AgCd2GaS4 (space group Pmn21) | revPBE+D3 | lattice constant a: 8.096 Å | lattice constant b: 6.863 Å | lattice constant c: 6.604 Å [experiment: a = 8.139, b = 6.939, c = 6.601 Å (293 K, diffraction, on the paper's own axes)]
CdCl2-type NiI₂ | PBE+D3 | lattice constant a: 3.903 Å | lattice constant c: 18.812 Å [experiment: a = 3.929, c = 19.811 Å]